Calculated properties

Formula & Space group & System & Theory & Remark & Result & experimental value \\
\hline
VCl$_3$ (vanadium trichloride) & - & isolated sheet, in-plane ε$_{xx}$ = ε$_{yy}$ = +1.2% & SevenNet-0 (machine-learned potential) & - & energy relative to the unstrained cell 0.753 meV/atom; mean in-plane stress, positive in tension 0.251 N/m & - \\
O$_6$Si$_2$Sn & C2 & - & PBEsol & doubtful & hole mass (harmonic mean over directions) 3.089 m_e & - \\
NbO$_6$RuSr$_2$ & I4/m & biaxial ε$_∥$ = +0.75%, (001) plane & PBEsol+D3(BJ)-ATM & - & density of states within about 0.2 eV of the Fermi level 0.333 states/eV per atom; spin polarisation near the Fermi level -69.80 %; largest spin moment on one atom 0.565 μB; energy relative to the unstrained cell 1.626 meV/atom; mean in-plane stress, positive in tension 2.723 GPa & - \\
TiCo & Pm-3m & - & PBEsol & not the ground state & density of states within about 0.2 eV of the Fermi level 1.066 states/eV per atom; mean Fermi velocity 3.224 10⁵ m/s; spin polarisation near the Fermi level 16.32 %; elastic constant C11 228.0 GPa; elastic constant C12 150.8 GPa; elastic constant C44 64.73 GPa & C11 = 203 GPa (rectangular parallelepiped resonance), C12 = 129 GPa (rectangular parallelepiped resonance), C44 = 68 GPa (rectangular parallelepiped resonance) \\
HgSTeZn & P3m1 & - & SevenNet-0 (machine-learned potential) & without LO-TO splitting & top optical phonon 249 cm⁻¹ & - \\
wurtzite MgO & P63mc & - & PBE & - & mean electron mass 0.32 electron masses & - \\
Ba$_3$Nb$_2$O$_9$Sr & P6$_3$/mmc & -2.25% biaxial strain in (0001), no Poisson relaxation & HSE06@PBE & - & computed band gap 5.39 eV & - \\
NbTa$_2$ & P$\bar{3}$m1 & - & PBEsol & without LO-TO splitting & top optical phonon 171 cm⁻¹ & - \\
CoNiOsSi$_6$ & P3m1 & - & PBEsol & - & density 6.486 g/cm³; mean distance to the nearest neighbour 2.319 Å; lattice constant a 3.838 Å; lattice constant c 9.562 Å; mean distance from the Os site to its 8 nearest neighbours 2.440 Å & - \\
WMoS4 & - & sheet, +2% uniaxial strain in its plane, at right angles to a shortest lattice vector & PBEsol & - & transverse strain in the plane -0.406 % & - \\
AlGa$_3$O$_6$ & Cm & - & HSE06@PBE & - & computed smallest direct gap 4.199 eV & Al0.5Ga1.5O3 (alloy, monoclinic beta, C2/m): band gap = 5.15 eV (film, XPS energy loss onset) \\
LiNbO3-type manganese metastannate & - & - & r²SCAN & - & net moment 0.00 μB per atom & - \\
AlTaO$_4$ (aluminum orthotantalate) & Cmc2$_1$ & at p = 10 GPa & HSE06@PBE & - & computed band gap 4.85 eV & - \\
GeNi$_2$ZnZr$_2$ & Amm2 & ε_[010] = +2%, uniaxial & PBE & - & lattice constant a 8.154 Å; lattice constant b 5.232 Å; lattice constant c 8.768 Å; density 7.776 g/cm³; mean distance to the nearest neighbour 2.609 Å; shortest distance from Zr to its first shell of neighbours 2.793 Å & - \\
tetragonal perovskite barium metatitanate & - & at p = 2.5 GPa & PBE & - & volume 13.2 Å³ per atom & BaTiO3 (P4mm) at ambient pressure: volume = 12.86 Å³/atom (diffraction) \\
Se$_4$SnW & Pmn2$_1$ & at p = 2 GPa & rev-vdW-DF2 & - & longest distance from Sn to its first shell of neighbours 2.853 Å; change in volume -5.107 % & - \\
Mo$_2$SSe$_2$Te & P3m1 & at p = 2 GPa & PBE+D3(BJ) & - & computed smallest direct gap 0.906 eV & - \\
BaO$_6$SnSrZr & F$\bar{4}$3m & - & PBEsol & - & energy of formation -2.87 eV per atom & - \\
Bi$_2$O$_2$Se (bismuth oxyselenide) & I4/mmm & ε_[001] = +3%, uniaxial & GW (G0W0@PBE) & - & computed smallest direct gap 2.111 eV & - \\
WIrO6 & P4/mmm & - & PBE & - & lattice constant a 5.366 Å; lattice constant c 3.790 Å; density 7.183 g/cm³; mean distance to the nearest neighbour 1.895 Å; shortest distance from Ir to its first shell of neighbours 1.895 Å; longest distance from Ir to its first shell of neighbours 1.896 Å & - \\
orthorhombic magnesium silicon nitride & Pna2$_1$ & keeping the MnSiN$_2$ lattice & r²SCAN & - & computed band gap 4.69 eV & unstrained MgSiN2 (Pna21): band gap = 5.6 eV (X-ray emission and absorption) \\
MoS$_8$W$_3$ & Imm2 & ε_[100] = -1.5%, uniaxial & LDA & - & energy relative to the unstrained cell 3.068 meV/atom; uniaxial stress, positive in tension -3.916 GPa & - \\
HfSiO$_4$ (hafnium(IV) silicate) & F$\bar{4}$3m & - & HSE06 & - & computed band gap 6.36 eV & HfSiO4 (amorphous): band gap = 6.0 eV \\
γ-dinickel orthosilicate & - & biaxial ε$_∥$ = +1.2%, (111) plane & PBEsol & - & largest spin moment on one atom 1.556 μB; energy relative to the unstrained cell 2.578 meV/atom; mean in-plane stress, positive in tension 3.949 GPa & unstrained Ni2SiO4 (Pnma): ordered moment = 2.03 μB (for Ni, 2 K, neutron powder diffraction) \\
GeNiPt$_3$Si$_3$ & Pm & at p = 4 GPa & PBEsol & - & longest distance from Pt to its first shell of neighbours 2.903 Å; change in volume -2.070 % & - \\
HfSi$_8$TaTi$_2$ & Pm & at p = 8 GPa & rSCAN & - & computed band gap 0.00 eV & - \\
AlHf$_2$O$_8$V & I$\bar{4}$ & +3.6% biaxial strain in (001), no Poisson relaxation & PBE & - & mean distance to the nearest neighbour 1.890 Å; shortest distance from V to its first shell of neighbours 1.774 Å; longest distance from V to its first shell of neighbours 1.774 Å & - \\
TiAs (titanium monoarsenide) & Fm$\bar{3}$m & biaxial ε$_∥$ = -3%, (001) plane & PET-OMat-S (machine-learned potential) & - & energy relative to the unstrained cell 31.90 meV/atom; mean in-plane stress, positive in tension -10.49 GPa & - \\
AlGaN$_2$ & P3m1 & - & LDA & - & computed smallest direct gap 2.943 eV & - \\
Ge$_3$O$_8$Sn & Cmmm & ε_[010] = -1.2%, uniaxial & PBEsol & - & volume 10.0 Å³ per atom & - \\
defect chalcopyrite mercury indium selenide & - & biaxial ε$_∥$ = -1.5%, (001) plane & PBE & - & lowest optical phonon at the zone centre (negative if imaginary) 43.62 cm⁻¹ & - \\
Cl$_2$P$_2$ScTa & P2/m & at p = 4 GPa & r2SCAN+SOC & - & density of states within about 0.2 eV of the Fermi level 0.379 states/eV per atom & - \\